Task: estimate the r²SCAN result for MgCu2Si2 (I4/mmm).
Answer: volume per atom 15 Å³ per atom

Task: estimate the r²SCAN result for Ba2Ir2Al (C2/c, monoclinic).
Answer: volume per atom 25 Å³ per atom

Q: What does r²SCAN give for KAcN2H2 (Cm, monoclinic)?
A: The volume per atom is 16 Å³ per atom.

Q: What does r²SCAN give for ZrTa2C3 (P-3m1, trigonal)?
A: The volume per atom is 12 Å³ per atom.

Task: estimate the r2SCAN0 result for LaSc7In8F48 (R-3).
Answer: volume per atom 16 Å³ per atom

Task: estimate the r2SCAN+rVV10 result for Rb2Zn6O7 (Pnnm, orthorhombic).
Answer: volume per atom 13 Å³ per atom

Task: estimate the HSE06 result for Mg3Se2S (P63/mmc).
Answer: volume per atom 20 Å³ per atom

Task: estimate the r²SCAN result for Y3ThN4 (Pm-3m, cubic).
Answer: volume per atom 15 Å³ per atom

Q: What does r²SCAN give for BaSc2IrGe (P4/nmm)?
A: The volume per atom is 27 Å³ per atom.

Q: What does HSE06 give for Cs2InAlF6 (Fm-3m)?
A: The volume per atom is 19 Å³ per atom.

Task: estimate the r²SCAN result for BeAl2SiAs4 (I-42m, tetragonal).
Answer: volume per atom 21 Å³ per atom

Q: What does r2SCANh give for Ag15Al16RhSe24S8 (P1, triclinic)?
A: The volume per atom is 24 Å³ per atom.

When Sb2S3 (Pnma) is measured, the volume is 24.25 Å³/atom (diffraction).
Task: estimate the HSE06+D3 result for Sb2S3 (P-3m1, trigonal).
Answer: volume per atom 23 Å³ per atom

Q: What does r²SCAN give for epsilon-Cu3Sb?
A: The volume per atom is 15 Å³ per atom.

Task: estimate the r²SCAN result for Si2N2Te (Cmc21, orthorhombic).
Answer: volume per atom 16 Å³ per atom

Task: estimate the r²SCAN result for FeCo2C (P-3m1, trigonal).
Answer: volume per atom 10 Å³ per atom